* antimonselite (antimony selenide): hybrid DFT (HSE06) calculated least direct gap 0.89 eV, calculated band gap with spin-orbit coupling 0.81 eV, calculated least direct gap with spin-orbit coupling 0.81 eV; vs expt.: smallest direct gap = 1.17 eV (orthorhombic, 298 K), band gap = 1.2 eV (orthorhombic, 0 K, approximate)
* As2F12Ni (P-1): hybrid DFT (HSE06) calculated least direct gap 6.29 eV
* Pb4SeBr6 (Imm2): r2SCAN+rVV10 calculated least direct gap 2.35 eV, calculated band gap with spin-orbit coupling 1.79 eV; vs expt.: optical gap = 1.6 eV (reflection spectra), optical gap = 2.62 eV (at an unstated temperature)
* CuF6Na2Pb (P21/c): r2SCAN+U calculated least direct gap 2.60 eV, calculated band gap with spin-orbit coupling 2.55 eV
* B4CuEr2O10 (P21/c): r2SCAN+U (remark: 4f levels left out) calculated least direct gap 2.24 eV
* C16H14N4 (P-1): hybrid DFT (HSE06) calculated least direct gap 3.35 eV, calculated band gap with spin-orbit coupling 3.35 eV
* AlCl6Cs2In (Fm-3m): hybrid DFT (HSE06) calculated least direct gap 3.98 eV, calculated band gap with spin-orbit coupling 3.49 eV
* O4RhSb (Cmmm): hybrid DFT (HSE06) calculated least direct gap 1.03 eV, calculated band gap with spin-orbit coupling 1.11 eV, calculated least direct gap with spin-orbit coupling 1.11 eV